Crystal	Space group	Theory	Result	experimental value
ordered MgCuAs₀.₅P₀.₅	Imma	HSE	computed E_gap 0.38 eV	-
In₂MgSr	Fm3̄m	SOGGA11	heat of formation -0.27 eV per atom	-
Zr4Al	I4/m	SevenNet-0 (machine-learned potential)	lowest zone-center optical phonon frequency (negative if imaginary) 87.58 cm^-1	-
cadmium sulphate	Cmcm	r²SCAN	mean atomic volume 12.2 Å³ per atom	CdSO4 (Pmn21): volume = 12.12 Å³/atom (diffraction)